Computed values

Within DFT-PBEsol, NbScGe$_2$ (space group Amm2, No. 38) is found to have an atomic volume of 17.4 Å^3/atom.

Within DFT-PBEsol, ordered Hf$_{0.25}$Ti$_{0.75}$O$_2$ (space group Cmmm, No. 65) (+3% biaxial strain in the (100) plane) is found to have a computed energy gap of 1.87 eV.

NaNbS2 (space group P63/mmc) (+3% biaxial strain in the (10-10) plane) was studied in revPBE, where its computed min. direct gap equals 1.142 eV.

Within DFT (r2SCAN), Sn$_3$Pb$_3$STe$_5$ (space group Pmmm, No. 47) (+1.5% uniaxial strain along [001]) is found to have a unit-cell edge length a of 4.459 Å, a length of lattice vector b of 6.399 Å, a lattice constant c of 13.71 Å, a crystallographic density D$_x$ of 6.996 g/cm^3, a ⟨d$_{NN}$⟩ of 3.151 Å and a distance from tellurium to the closest atom in its first coordination shell of 3.179 Å.

Within DFT-PBEsol, AlIn$_2$Cu$_3$O$_6$ (space group C2/m, No. 12) (remark: doubtful) is found to have a reciprocal of the direction-averaged inverse hole effective mass of 3.590 m_e.

Within DFT-PBEsol, a two-dimensional structure of GaNaSSe (remark: doubtful) is found to have an electron work function of 5.08 eV.

ordered LuGa$_{0.5}$Al$_{0.5}$O$_3$ (space group Cm, No. 8) was studied in DFT-PBE (remark: doubtful), where its reciprocal of the direction-averaged inverse hole effective mass equals 1.397 m_e.

In the lab, unstrained Ni2V (Immm) shows a volume of 11.57 Å³/atom (diffraction). Pt2Mo-type Ni$_2$V (+1.5% biaxial strain in the (010) plane) was studied in DFT-PBEsol, where its atomic volume equals 11.1 Å^3/atom.

Ge$_2$In$_2$Te$_5$ (space group P$\bar{3}$m1, No. 164) was studied in rev-vdW-DF2 (remark: doubtful), where its density of electronic states g(E) within roughly 0.2 eV on either side of the Fermi level equals 0.206 states/eV per atom.

As measured, BiSe (P-3m1) has a formation enthalpy of -48.1 kJ/mol (298.15 K, direct synthesis calorimetry). Within PBE+D3(BJ), BiSe (space group Fm-3m) is found to have a heat of formation of -0.19 eV/atom.

Within DFT-PBE, ZrHfTi2O8 (space group P-1) (+2% biaxial strain in the (001) plane, other dimensions held) is found to have a ⟨d$_{NN}$⟩ of 2.003 Å, a distance from titanium to the closest atom in its first coordination shell of 1.980 Å and a longest Ti–X distance (X = first-shell neighbor) of 2.093 Å.

Ti$_2$Zr$_3$HfN$_6$ (space group Cm, No. 8) (+1% biaxial strain in the (001) plane) was studied in DFT-PBEsol, where its density of electronic states g(E) within roughly 0.4 eV on either side of the Fermi level equals 0.380 states/eV per atom, its strain energy equals 3.708 meV atom⁻¹ and its mean in-plane stress (negative in compression) equals 5.250 GPa.

Hg$_2$SnPb$_2$S$_5$ (space group R3m, No. 160) was studied in PET-MAD-S 1.6 (machine-learned potential), where its atomic volume equals 24.0 Å^3/atom.

Within DFT-PBE, Ba2ZrPbO6 (space group P4/mmm) (on the lattice of Ba2TiPbO6) is found to have a computed min. direct gap of 2.194 eV.

Within PET-OMAD-S (machine-learned potential), CdHgSeTe (space group R3m) is found to have an atomic volume of 31.5 Å^3/atom.

As measured, Zn2Th (P6/mmm) has a = 4.497, c = 3.718 Å (diffraction). Zn$_2$Th (space group P6/mmm, No. 191) was studied in DFT (r2SCAN), where its crystallographic density D$_x$ equals 9.374 g/cm^3, its ⟨d$_{NN}$⟩ equals 2.800 Å, its unit-cell edge length a equals 4.521 Å, its lattice constant c equals 3.631 Å and its average distance from the Zn site to its 3 nearest neighbors equals 2.610 Å.

Within HSE06@PBE, anhydrite (CaSO$_4$) (-0.8% uniaxial strain along [100]) is found to have a computed min. direct gap of 8.664 eV.

As measured, SiC (F-43m) has a bulk modulus of 210 GPa (cubic, polycrystal, 293 K). 3C-SiC (space group F$\bar{4}$3m, No. 216) was studied in non-SCC DFTB (tight binding), where its incompressibility equals 199 GPa.

Within PET-OMAD-S (machine-learned potential), Zn$_3$PBi (space group Pmmm, No. 47) (at 16 GPa) is found to have an atomic volume of 17.2 Å^3/atom.

Al$_2$CuIr (space group P3m1, No. 156) was studied in DFT-PBE, where its atomic volume equals 14.6 Å^3/atom.

AlCuRu (space group F$\bar{4}$3m, No. 216) (-3% biaxial strain in the (111) plane) was studied in DFT-PBE, where its strain energy equals 8.294 meV atom⁻¹ and its mean in-plane stress (negative in compression) equals -2.928 GPa.

Within DFT (LDA), wurtzite GaAs (+3.6% uniaxial strain along [11-20]) is found to have a strain energy of 9.971 meV atom⁻¹ and a uniaxial stress σ (positive in tension) of 3.841 GPa.

ordered W$_{0.5}$Mo$_{0.5}$O$_3$ (space group Amm2, No. 38) (+1.5% uniaxial strain along [010]) was studied in DFT (LDA) (remark: doubtful), where its reciprocal of the direction-averaged inverse hole effective mass equals 1.614 m_e.

ordered Sc$_{0.5}$In$_{0.5}$N (space group C2/m, No. 12) was studied in DFT-PBE (remark: without LO-TO splitting), where its ω$_{max}$(Γ) equals 565 1/cm.

Within hybrid DFT (HSE06), AlGa$_2$Sb$_3$ (space group Imm2, No. 44) is found to have a computed energy gap of 1.30 eV.

Nb$_2$MgCaP$_4$ (space group P4/mmm, No. 123) (on the lattice of CaMgTi2P4) was studied in MACE-MPA-0 (machine-learned potential), where its second-order elastic constant C$_{44}$ equals 39.00 GPa, its Poisson's ratio (Voigt–Reuss–Hill average) equals 0.261, its polycrystalline longitudinal elastic wave velocity v$_l$ equals 6.229 km s⁻¹, its transverse wave speed c$_T$ in a polycrystalline solid equals 3.541 km s⁻¹ and its Debye temperature (elastic) equals 447.0 K.

trigonal Te (space group P3$_1$21, No. 152) (+1.2% biaxial strain in the (0001) plane) was studied in PBE+D3(BJ), where its minimum optical phonon frequency ω$_{min}$ at the Γ point (imaginary modes negative) equals 83.23 1/cm.

Rb2CaHfSe4 (space group C2/m) (+3.6% uniaxial strain along [100], other dimensions held) was studied in DFT-PBE, where its strain energy equals 6.902 meV atom⁻¹ and its uniaxial stress σ (positive in tension) equals 2.092 GPa.

ordered Sr$_{0.5}$Ca$_{0.5}$RuO$_3$ (space group Amm2, No. 38) (-0.8% uniaxial strain along [001]) was studied in AM05, where its density of electronic states g(E) within roughly 0.2 eV on either side of the Fermi level equals 0.666 states/eV per atom.

Within DFT-PBEsol, LaO (space group Fm$\bar{3}$m, No. 225) (on the lattice of CeO) is found to have an incompressibility of 222 GPa.

Co$_2$IrRu (space group C2/m, No. 12) was studied in DFT-PBE, where its unit-cell edge length a equals 8.505 Å, its length of lattice vector b equals 2.638 Å, its lattice constant c equals 4.575 Å, its crystallographic density D$_x$ equals 13.52 g/cm^3, its ⟨d$_{NN}$⟩ equals 2.582 Å and its cell angle beta (conventional cell) equals 100.3 °.

WTa3S3Se5 (space group Pm) was studied in PBE+D3(BJ), where its density of electronic states g(E) within roughly 0.4 eV on either side of the Fermi level equals 0.503 states/eV per atom.